## CuAu-I-type MnPt
GGA-PBEsol results
unit-cell edge length a: 2.754 Å
lattice parameter c: 3.681 Å
experimental value: a = 2.83, c = 3.66 Å (diffraction)

## FK [Fm$\bar{3}$m]
AM05 results
unit-cell edge length a: 5.373 Å
experimental value: a = 5.36 Å (rock salt, X-ray diffraction)

## FeBr2 [P-3m1]
rev-vdW-DF2 results
unit-cell edge length a: 3.677 Å
lattice parameter c: 6.186 Å
experimental value: a = 3.74, c = 6.17 Å (CdI2 type)

## hexagonal Laves phase CaMg$_2$
r2SCAN-L results
unit-cell edge length a: 6.174 Å
lattice parameter c: 9.932 Å
experimental value: a = 6.23, c = 10.12 Å (hexagonal, phase in as-cast multiphase Mg-Ca-Mn-Zr-Y alloy, XRD)

## η-TiNi3 [P63/mmc]
r2SCANh results
unit-cell edge length a: 5.030 Å
lattice parameter c: 8.219 Å
experimental value: a = 5.11, c = 8.33 Å (DO24)

## NaIn(TeO3)2 [Pbca]
vdW-DF3-opt2 results
unit-cell edge length a: 8.141 Å
b lattice parameter: 13.677 Å
lattice parameter c: 10.750 Å
experimental value: a = 8.265, b = 13.568, c = 10.673 Å (298 K, diffraction, on the paper's own axes)

## LaOs2 [P63/mmc]
vdW-DF2 results
unit-cell edge length a: 5.516 Å
lattice parameter c: 9.610 Å
experimental value: a = 5.419, c = 9.083 Å (MgZn2 type (C14))

## L10 HgPt
vdW-DF3-opt2 results
unit-cell edge length a: 2.998 Å
lattice parameter c: 3.927 Å
experimental value: a = 2.971, c = 3.825 Å (diffraction)

## Mg$_3$N$_4$SiSr [I4$_1$/a]
LAK results
unit-cell edge length a: 11.552 Å
lattice parameter c: 13.538 Å
experimental value: a = 11.495, c = 13.512 Å (293 K, diffraction)

## Pb$_3$Zr$_5$ [P6$_3$/mcm]
r2SCAN+D4 results
unit-cell edge length a: 8.611 Å
lattice parameter c: 5.850 Å
experimental value: a = 8.53 Å (Mn5Si3 type)

## PbTe$_3$Tl$_4$ [I4/mcm]
r2SCAN-L results
unit-cell edge length a: 9.005 Å
lattice parameter c: 13.411 Å
experimental value: a = 8.841, c = 13.056 Å (tetragonal, X-ray diffraction)

## L21 HfRu$_2$Sn
rev-vdW-DF2 results
unit-cell edge length a: 6.407 Å

## ilmenite FeO$_3$Ti [R$\bar{3}$]
AM05 results
unit-cell edge length a: 5.020 Å
lattice parameter c: 13.898 Å
experimental value: a = 5.08, c = 14.03 Å (ilmenite)

## KIn(TeO3)2 [Pnma]
optB88-vdW results
unit-cell edge length a: 13.298 Å
b lattice parameter: 5.917 Å
lattice parameter c: 8.207 Å
experimental value: a = 13.304, b = 5.834, c = 8.251 Å (298 K, diffraction, on the paper's own axes)

## calcite CCaO$_3$
HSEsol results
unit-cell edge length a: 4.968 Å
lattice parameter c: 16.873 Å
experimental value: a = 4.99, c = 17.064 Å (calcite I, 300 K, hexagonal setting, energy-dispersive powder XRD)

## CCsNS [Pnma]
optB88-vdW results
unit-cell edge length a: 7.939 Å
b lattice parameter: 6.207 Å
lattice parameter c: 8.339 Å
experimental value: a = 7.978, b = 6.332, c = 8.332 Å (diffraction, on the paper's own axes)

## B$_6$Pr [Pm$\bar{3}$m]
B3LYP results
unit-cell edge length a: 4.153 Å
experimental value: a = 4.13 Å (cubic, X-ray diffraction)

## 2H-Se$_2$W
RPBE results
remark: it relaxed far from the starting structure
unit-cell edge length a: 3.348 Å
lattice parameter c: 17.527 Å
experimental value: a = 3.282, c = 12.96 Å (2H hexagonal, quoted from earlier work)

## fluorite-type SrCl2 [Fm-3m]
rVV10 results
unit-cell edge length a: 6.984 Å
experimental value: a = 6.99 Å (CaF2 type)

## AlO$_8$Te$_2$V [P2$_1$/c]
HSE06+D3 results
unit-cell edge length a: 7.824 Å
b lattice parameter: 4.782 Å
lattice parameter c: 17.464 Å
β angle: 113.10 deg
experimental value: a = 7.935 Å (298 K, X-ray diffraction, on the paper's own axes)

## Co2MnGe [Fm-3m]
r²SCAN results
unit-cell edge length a: 5.685 Å
experimental value: a = 5.75 Å (L2_1)

## YAB (YAl3(BO3)4) [R32]
PBE0 results
unit-cell edge length a: 9.270 Å
lattice parameter c: 7.235 Å
experimental value: a = 9.295, c = 7.243 Å (huntite type, single crystal, X-ray diffraction)

## cristobalite-type BPO4 [I-4]
GGA-PBEsol results
unit-cell edge length a: 4.380 Å
lattice parameter c: 6.667 Å
experimental value: a = 4.33 Å (powder, X-ray diffraction)

## AlNbNi$_2$ [Fm$\bar{3}$m]
GGA-PBEsol results
unit-cell edge length a: 5.928 Å
experimental value: a = 5.97 Å